Calculated properties

HfTiN2 (P4/mmm)
functional: r²SCAN+rVV10
volume: 10.6 Å³ per atom

Sn (No. 194)
functional: PET-MAD-S 1.6 (machine-learned potential)
volume: 35.6 Å³ per atom
experiment: Sn (I41/amd): volume = 27.05 Å³/atom (diffraction)

AgCrTe2 (No. 164)
functional: vdW-DF-cx
volume: 23.1 Å³ per atom

YNbO4 (No. 115), external pressure of 16 GPa
functional: GGA-PBE
volume: 10.8 Å³ per atom
experiment: YNbO4 (C2/c) at ambient pressure: volume = 12.36 Å³/atom (diffraction)

TiMo3S4Se4 (Pmm2), +1% biaxial strain in the (010) plane
functional: rev-vdW-DF2
volume: 19.6 Å³ per atom

Ge3Si3N8 (No. 6), ε_biax = +1.5% in the (100) plane
functional: PET-MAD-S 1.6 (machine-learned potential)
volume: 11.5 Å³ per atom

SrGeCO (No. 156)
functional: r²SCAN
volume: 19.1 Å³ per atom

LaTiO3 (No. 164), external pressure of 2.5 GPa
functional: SevenNet-0 (machine-learned potential)
volume: 12.9 Å³ per atom
experiment: LaTiO3 (Pm-3m) at ambient pressure: volume = 12.05 Å³/atom (diffraction)

ZrCo6Ge3Si3 (No. 187)
functional: GGA-PBEsol
volume: 12.3 Å³ per atom

normal spinel Mg2TiO4, external pressure of 2.5 GPa
functional: rigid-ion Morse (force field)
volume: 10.6 Å³ per atom

PtNi3SiGe3 (Pm), -1.6% uniaxial strain along [001]
functional: SevenNet-0 (machine-learned potential)
volume: 14.0 Å³ per atom

NbGa2 (No. 139), external pressure of 9 GPa
functional: GGA-PBEsol
volume: 15.1 Å³ per atom

WMoSe3Te (No. 156), ε_biax = -3.6% in the (0001) plane
functional: PBE+D3(BJ)
volume: 19.7 Å³ per atom

MgLa2Ge2 (P4/mbm), -1% uniaxial strain along [110]
functional: PET-OMat-S (machine-learned potential)
volume: 26.0 Å³ per atom

LiYZn4Ge4 (No. 99)
functional: optB88-vdW
volume: 19.3 Å³ per atom

KBeGdF6 (P21/m)
functional: PBE+U
volume: 14.3 Å³ per atom

SnSi5C6 (No. 8), ε_biax = -1% in the (001) plane
functional: SevenNet-l3i5 (machine-learned potential)
volume: 11.1 Å³ per atom

MoSnN2 (No. 166), external pressure of 7.5 GPa
functional: r²SCAN
volume: 12.4 Å³ per atom

PrTiO2S (P4/mmm)
functional: PET-OMat-S (machine-learned potential)
remark: not the ground state
volume: 15.2 Å³ per atom

beta-tridymite SiO2 (No. 194)
functional: GGA-PBEsol
volume: 17.0 Å³ per atom
experiment: volume = 15.23 Å³/atom (diffraction)

TiSiO4 (P2)
functional: rigid-ion Morse (force field)
volume: 16.4 Å³ per atom

Zr3SiO8 (P-43m)
functional: PET-OMat-S+D3(BJ) (machine-learned potential)
volume: 10.6 Å³ per atom

rock-salt NaBr (Fm-3m)
functional: PBE+D3
volume: 26.6 Å³ per atom
experiment: volume = 26.65 Å³/atom (305 K, diffraction)

ZnO
functional: MACE-MPA-0 (machine-learned potential)
volume: 12.4 Å³ per atom
experiment: volume = 11.90 Å³/atom (293 K, diffraction)

WMo3S4Se4 (P3m1), +1% biaxial strain in the (0001) plane
functional: PBE+D3(BJ)
volume: 18.8 Å³ per atom

Sc2ZnAl (No. 123)
functional: SevenNet-l3i5 (machine-learned potential)
volume: 18.9 Å³ per atom

Pb2SSe (No. 166)
functional: GGA-PBEsol
volume: 27.0 Å³ per atom

defect chalcopyrite CdGa2S4
functional: WC
volume: 22.4 Å³ per atom
experiment: volume = 22.37 Å³/atom (diffraction)

PbGeO4 (Cmmm)
functional: GGA-PBE
volume: 12.2 Å³ per atom

KBiHf2O6 (No. 38), initial symmetry: Cm (No. 8)
functional: GGA-PBEsol
volume: 13.9 Å³ per atom

rock salt GeSe (No. 225), external pressure of 1 GPa
functional: PET-OMat-S (machine-learned potential)
volume: 22.3 Å³ per atom
experiment: GeSe (Pnma) at ambient pressure: volume = 22.57 Å³/atom (diffraction)

LaAsTe (No. 62), ε_biax = +2.4% in the (001) plane
functional: r²SCAN
volume: 29.8 Å³ per atom
experiment: unstrained LaAsTe (Pnma): volume = 28.05 Å³/atom (153 K, diffraction)